First-principles data

Task: estimate the PBE result for tetragonal CsRbFCl (space group P4mm) (uniaxial [110] strain of +1.5%, laterally clamped).
Answer: nearest-neighbor distance averaged over all atoms 2.946 Å, shortest bond length from Rb to its first coordination sphere 2.698 Å and longest Rb–X distance (X = first-shell neighbor) 2.698 Å

Q: What does MACE-MPA-0+D3(BJ) (machine-learned potential) give for trigonal MgCdZnSe3 (space group P3m1)?
A: The isotropic shear modulus μ (Hill approximation) is 16.13 GPa, the VRH Young's modulus is 43.80 GPa, the elastic constant C11 is 78.41 GPa, the elastic constant C12 is 39.80 GPa, the elastic constant C13 is 33.80 GPa and the elastic constant C33 is 89.09 GPa.

Task: estimate the PET-OMAD-S (machine-learned potential) result for tetragonal ordered Zr0.5Ti0.5Se2 (space group P-4m2) (at 2 GPa).
Answer: volume 21 Å3/atom
Experiment gives Zr0.5Ti0.5Se2 (P2/m) at ambient pressure a volume of 23.13 Å³/atom (diffraction).

Q: What does r2SCAN give for a sheet of CdCl2?
A: The computed VBM–CBM gap is 4.7 eV.

Q: What does SCAN give for InAlN2 (space group P-6m2)?
A: The direction-averaged hole mass m_h (harmonic mean) is 0.594 m_0.

Q: What does LDA (VWN) give for tetragonal CuSnO2 (space group I4mm) (remark: doubtful)?
A: The magnetization M is 0.0 μB/atom.

Task: estimate the GW (G0W0@PBE) result for monoclinic ordered GeS0.25Se0.5Te0.25 (space group Pm).
Answer: computed E_g^dir 0.912 eV

Q: What does WC give for tetragonal ordered Ge2.5Si0.5N4 (space group I-4)?
A: The conduction-band effective mass is 0.26 m_0.

Task: estimate the MACE-MPA-0+D3(BJ) (machine-learned potential) result for InGa3Se2S2 (space group P3m1) (remark: without LO-TO splitting).
Answer: highest phonon wavenumber at q = 0 (without LO–TO splitting) 311 cm^-1

Task: estimate the r2SCAN result for TaTi3Zn2Si2 (space group Fmm2).
Answer: average DOS within approximately ±0.4 eV of the Fermi level 0.593 states/eV per atom

Task: estimate the non-SCC DFTB (tight binding) result for orthorhombic SiO2 (space group Ama2).
Answer: volume 14 Å3/atom
Experiment gives SiO2 (P3221) a volume of 12.57 Å³/atom (diffraction).

Task: estimate the PBE result for cubic Sr2SbPO6 (space group Fm-3m).
Answer: volume 13 Å3/atom